Q: What does r²SCAN give for Nb1 Pd2 Zn3 [#123]?
A: The Nb 4d electron count per atom (filled states) is 4.8, the E_F-referenced center of mass of the occupied Nb 4d partial DOS is -1.86 eV, the Pd 4d electron count per atom (filled states) is 9.6, the E_F-referenced center of mass of the occupied Pd 4d partial DOS is -3.19 eV, the Zn 3d electron count per atom (filled states) is 10 and the E_F-referenced center of mass of the occupied Zn 3d partial DOS is -7.30 eV.

Q: What does r²SCAN+rVV10 give for Nb1 Po1 Rb3 Se3 [#160]?
A: The occupied Se 4p band center relative to the valence band maximum is -1.42 eV.

Q: What does r²SCAN give for Pd2 Zn5 [#127]?
A: The unscreened free-electron (Drude) plasma energy is 7.25 eV, the minimum unscreened ħω_p over polarizations is 5.72 eV, the ħω of the lowest plasmon is 11.91 eV, the plasmonic quality factor −ε_1/ε_2 at 633 nm is 0.78, the solar absorptivity of the opaque material is 29 % and the fraction of daylight transmitted by a 10-nm-thick film is 36 %.

Task: estimate the HSE result for As4 K7 Ta1 [#31].
Answer: calculated energy band gap 1.9 eV
Experimentally, it has a band gap of 1.8 eV.

Task: estimate the r²SCAN+rVV10 result for Ag1 Br2 Li1 [#156].
Answer: calculated E_g^dir 2.53 eV

Task: estimate the r²SCAN result for Rh3 Y4 [#166].
Answer: ρλ product along the least favorable axis 18.7 ×10⁻¹⁶ Ω m²

Q: What does r²SCAN+U give for Cu1 Mg14 Ni1 O16 [#123]?
A: The bulk/shear modulus ratio is 1.37, the longitudinal acoustic velocity is 9.16 km s⁻¹, the shear wave velocity is 5.57 km s⁻¹, the average speed of sound is 6.16 km s⁻¹, the Debye temperature (Θ_D) is 872 K and the κ_ph,min is 2.6 W/(m·K).

Task: estimate the r²SCAN+rVV10 result for Bi1 K3 La2 S6 [#12].
Answer: elastic tensor component C11 87.2 GPa, elastic tensor component C12 27.0 GPa, elastic tensor component C13 26.3 GPa, elastic tensor component C22 87.2 GPa, elastic tensor component C23 26.2 GPa and elastic tensor component C33 60.7 GPa